When ZnPbAs2 (space group I-42d) is calculated with GGA-PBEsol (remark: without LO-TO splitting), the ω_max(Γ) is 236 1/cm.
We ran GGA-PBEsol on B8 MgTe (+4.5% shear strain between [1-100] and [11-20]) (remark: without LO-TO splitting) and found that its ω_max(Γ) is 307 1/cm.
We ran MACE-MPA-0 (machine-learned potential) on CHf₃N₃Ti (space group Amm2, No. 38) (remark: without LO-TO splitting) and found that its ω_max(Γ) is 599 1/cm.
We ran HSE on CuInNi₂ (space group P4/mmm, No. 123) (remark: without LO-TO splitting) and found that its ω_max(Γ) is 237 1/cm.
We ran PET-MAD-S 1.6 (machine-learned potential) on Pd₅Ti₃ (space group P4/mmm, No. 123) (+1.6% biaxial strain in the (110) plane, other dimensions held) (remark: without LO-TO splitting) and found that its ω_max(Γ) is 228 1/cm.
We ran PET-OMAD-S (machine-learned potential) on CdSSeTeZn₂ (space group C2, No. 5) (remark: without LO-TO splitting) and found that its ω_max(Γ) is 280 1/cm.
We ran PET-MAD-S 1.6 (machine-learned potential) on half-Heusler GeIrNb (space group F4̄3m, No. 216) (remark: without LO-TO splitting) and found that its ω_max(Γ) is 208 1/cm.
When Mn3Sn2Al (space group Cmmm) is calculated with GGA-PBEsol (remark: not the ground state; without LO-TO splitting), the ω_max(Γ) is 304 1/cm.
We ran r²SCAN on AuMoZr₂ (space group Fm3̄m, No. 225) (remark: without LO-TO splitting) and found that its ω_max(Γ) is 189 1/cm.
When Fe₂NiRe (space group P4/mmm, No. 123) (at 2.5 GPa) is calculated with r²SCAN (remark: without LO-TO splitting), the ω_max(Γ) is 280 1/cm.
We ran SevenNet-0 (machine-learned potential) on chalcopyrite As₂GeZn (space group I4̄2d, No. 122) (-3% uniaxial strain along [100], other dimensions held) (remark: without LO-TO splitting) and found that its ω_max(Γ) is 234 1/cm. In experiments on unstrained As2GeZn (I-42d), the highest zone-centre phonon is 276 cm⁻¹ (room-temperature micro-Raman).
We ran PET-OMAD-S (machine-learned potential) on NiS (space group Fm-3m) (remark: without LO-TO splitting) and found that its ω_max(Γ) is 235 1/cm. As measured, NiS (R3m) has a highest zone-centre phonon of 370 cm⁻¹ (Raman).
We ran GGA-PBEsol on CdO₄Zn₃ (space group Pmmm, No. 47) (remark: without LO-TO splitting) and found that its ω_max(Γ) is 508 1/cm.
When FeHf₂Mo (space group Fm3̄m, No. 225) is calculated with LDA (remark: without LO-TO splitting), the ω_max(Γ) is 191 1/cm.
When NaIn2I3 (space group Immm) (-4.5% biaxial strain in the (010) plane, other dimensions held) is calculated with r²SCAN (remark: without LO-TO splitting), the ω_max(Γ) is 169 1/cm.
When InGa2N2As (space group Imm2) (+1.5% biaxial strain in the (001) plane) is calculated with GGA-PBEsol (remark: without LO-TO splitting), the ω_max(Γ) is 512 1/cm.
When BaCa4Cd (space group P4/mmm) (-1.5% biaxial strain in the (001) plane) is calculated with GGA-PBEsol (remark: without LO-TO splitting), the ω_max(Γ) is 169 1/cm.
When CuMgPd₂ (space group Fm3̄m, No. 225) is calculated with MACE-MPA-0 (machine-learned potential) (remark: without LO-TO splitting), the ω_max(Γ) is 266 1/cm.
When AlGaMn₄ (space group Cmmm, No. 65) is calculated with GGA-PBEsol (remark: without LO-TO splitting), the ω_max(Γ) is 371 1/cm.
When MgRuPdIn (space group F-43m) (-2.4% biaxial strain in the (111) plane) is calculated with PET-OMAD-S (machine-learned potential) (remark: without LO-TO splitting), the ω_max(Γ) is 306 1/cm.
We ran HSE06+D3 on S₂Te (space group R3̄m, No. 166) (remark: without LO-TO splitting) and found that its ω_max(Γ) is 309 1/cm.
When As₄GaSb₃ (space group P3̄m1, No. 164) is calculated with GGA-PBEsol (remark: without LO-TO splitting), the ω_max(Γ) is 184 1/cm.
When HfMgN₂ (space group I4₁/amd, No. 141) is calculated with MACE-MPA-0 (machine-learned potential) (remark: without LO-TO splitting), the ω_max(Γ) is 481 1/cm.
When IrLiTe₂ (space group P3̄m1, No. 164) (+6.75% shear strain between [11-20] and [1-100]) is calculated with r²SCAN (remark: without LO-TO splitting), the ω_max(Γ) is 258 1/cm.
When BiBr₆KNa₂ (space group R3, No. 146) (+1.6% biaxial strain in the (0001) plane, other dimensions held) is calculated with r²SCAN (remark: without LO-TO splitting), the ω_max(Γ) is 160 1/cm.
When Ba₂Cl₂SiSr (space group Immm, No. 71) is calculated with optB88-vdW (remark: without LO-TO splitting), the ω_max(Γ) is 229 1/cm.
We ran GGA-PBEsol on BGa₃P₄ (space group Pmm2, No. 25) (remark: without LO-TO splitting) and found that its ω_max(Γ) is 657 1/cm.
We ran N12 on As₃GaIn₄Sb₂ (space group R3m, No. 160) (at 6 GPa) (remark: without LO-TO splitting) and found that its ω_max(Γ) is 243 1/cm.
We ran GGA-PBEsol on LaCuSe2 (space group Pmma) (on the lattice of LaCuS2) (remark: without LO-TO splitting) and found that its ω_max(Γ) is 304 1/cm.
When B₂CuMo₂ (space group Immm, No. 71) is calculated with MACE-MPA-0 (machine-learned potential) (remark: without LO-TO splitting), the ω_max(Γ) is 679 1/cm.
We ran r²SCAN on Ga₂In₂S₅Se (space group C2, No. 5) (-1.5% uniaxial strain along [100]) (remark: without LO-TO splitting) and found that its ω_max(Γ) is 355 1/cm.
We ran GGA-PBEsol on AlGa₂Mo₃Sb₃ (space group Fmm2, No. 42) (-2.4% biaxial strain in the (100) plane, other dimensions held) (remark: without LO-TO splitting) and found that its ω_max(Γ) is 356 1/cm.